Calculations on NaRe2O6 (space group Fm-3m) with DFT-PBEsol yield a volume of 12.1 Å³/atom.

With r2SCAN+rVV10, we obtain for AgFeMo2O8 (space group P2/c) a volume of 11.7 Å³/atom.

Calculations on Zr2ZnN (space group Cmcm) with DFT (r2SCAN) yield a volume of 15.6 Å³/atom.

Calculations on Sr2OTe (space group P4/nmm) with DFT (r2SCAN) yield a volume of 31.2 Å³/atom.

Calculations on Nb21S8 (space group I4/m) with r2SCAN+rVV10 yield a volume of 16.4 Å³/atom.

With DFT (r2SCAN), we obtain for Ho2InSe (space group P4/nmm) a volume of 26.0 Å³/atom.

With HSE06+D3, we obtain for AgIn3Sb2Te2 (space group Fmm2) a volume of 33.0 Å³/atom.

With DFT (r2SCAN), we obtain for Pd5TlS (space group P4/mmm) a volume of 16.1 Å³/atom.

Calculations on Ag24PdP7Te32 (space group P1) with r2SCAN+rVV10 yield a volume of 28.6 Å³/atom.

With r2SCAN+rVV10, we obtain for LaAuO (space group P4/nmm) a volume of 20.3 Å³/atom.

Calculations on Sc6TeSe5 (space group P-6m2) with DFT (r2SCAN) yield a volume of 21.1 Å³/atom.

With DFT (r2SCAN), we obtain for Ca4Ru6O19 (space group I23) (no spin) a volume of 12.6 Å³/atom.

Calculations on kesterite Ag2ZnSnTe4 with r2SCAN+rVV10 yield a volume of 31.6 Å³/atom.

Calculations on Ba2Si (space group Pnma) with r2SCAN+rVV10 yield a volume of 37.8 Å³/atom.

With DFT (r2SCAN), we obtain for Nb8Rh23Ir (space group P4/mmm) a volume of 14.5 Å³/atom.

Calculations on NiAs-type IrSb with DFT (r2SCAN) yield a volume of 19.5 Å³/atom.

With DFT (r2SCAN), we obtain for Zr2RuGa3 (space group P63/mmc) a volume of 16.7 Å³/atom.

With r2SCAN+rVV10, we obtain for Sr3PtSb2 (space group Pnma) a volume of 31.4 Å³/atom.

Calculations on ScO2 (space group C2/m) with DFT (r2SCAN) yield a volume of 10.6 Å³/atom.

With DFT (r2SCAN), we obtain for Ag2HgGeTe2S2 (space group P1) a volume of 27.4 Å³/atom.

With DFT (r2SCAN), we obtain for Hf16Ta32N16F (space group Pm) (no spin) a volume of 14.9 Å³/atom.

Calculations on LaMoO5 (space group P21/c) with DFT (r2SCAN) yield a volume of 16.4 Å³/atom.

With BEEF-vdW, we obtain for CaGdO2 (space group R-3m) a volume of 14.7 Å³/atom.

With DFT (r2SCAN), we obtain for HoPt8 (space group I4/mmm) a volume of 16.0 Å³/atom.

Calculations on La3O3Se (space group C2/m) with DFT (r2SCAN) yield a volume of 21.8 Å³/atom.

With DFT (r2SCAN), we obtain for spinel ZnGa2O4 a volume of 10.3 Å³/atom.

Calculations on Bi3TaO7 (space group C2221) with r2SCAN+rVV10 yield a volume of 14.7 Å³/atom.

With DFT (r2SCAN), we obtain for Ti3VN2 (space group Cmcm) a volume of 11.8 Å³/atom.

Experimentally, Ag3Sn (Pmmn) has a volume of 18.49 Å³/atom (diffraction). Calculations on ε-Ag3Sn (space group Pmmn) with DFT (r2SCAN) yield a volume of 18.8 Å³/atom.

Calculations on ZrTi2Ge (space group I-4) with DFT (r2SCAN) yield a volume of 18.4 Å³/atom.

Calculations on La2PtO4 (space group I4/mmm) (no spin) with DFT (r2SCAN) yield a volume of 15.0 Å³/atom.

With DFT (r2SCAN), we obtain for Ca2ZnO3 (space group C2/c) a volume of 13.3 Å³/atom.